DFT results

## K2TlPO4 [Imm2]
RS-DDH results
calculated Eg^dir: 6.288 eV
median of the optical transition energies: 12.39 eV

## Ag3HfF7 [Cm]
LDA results
calculated Eg^dir: 1.462 eV

## In4GaAsSb4 [Imm2], -1.6% biaxial strain in the (001) plane
HSE06 results
calculated Eg^dir: 0.218 eV

## orthorhombic AlGa6PSb6 [Imm2], -1% (001) biaxial strain
HSE06 results
calculated Eg^dir: 0.969 eV
hole effective mass (harmonic mean over directions): 0.194 m₀
total energy per atom referenced to zero strain: 1.733 meV atom⁻¹
direction-averaged in-plane stress σip (positive for tension): -1.022 GPa

## monoclinic SnCd3Si2O8 [C2/m], using the Mg3SnSi2O8 cell parameters
r2SCAN results
calculated Eg^dir: 2.055 eV

## orthorhombic GaY3O6 [Cmc2_1], +1% (001) biaxial strain
HSE06 results
calculated Eg^dir: 5.468 eV
total energy per atom referenced to zero strain: 2.466 meV atom⁻¹
direction-averaged in-plane stress σip (positive for tension): 2.705 GPa
observed: unstrained GaY3O6 (Cmc21): band gap 5.49 eV (powder, UV-visible absorption)

## monoclinic GeSnS2Se2 [Cm], using the TiSnS2Se2 cell parameters
HSE06+D3(BJ) results
calculated Eg^dir: 1.360 eV

## rhombohedral ZnPb4Se3Te2 [R-3m]
HSE06 results
calculated Eg^dir: 0.865 eV
hole effective mass (harmonic mean over directions): 0.159 m₀

## monoclinic C6F4Br2 [P2_1/c], using the C6F4I2 cell parameters
HSE06+D3(BJ) results
calculated Eg^dir: 4.421 eV

## orthorhombic NbInF8 [Amm2]
HSE06+D3 results
calculated Eg^dir: 6.328 eV
median of the optical transition energies: 12.72 eV

## ScZrTaO6 [P-31c], on the lattice of ScTiTaO6
HSE06 results
calculated Eg^dir: 5.398 eV
hole effective mass (harmonic mean over directions): 1.089 m₀

## KScTe2 [R-3m]
HSE06 results
calculated Eg^dir: 2.249 eV
hole effective mass (harmonic mean over directions): 0.303 m₀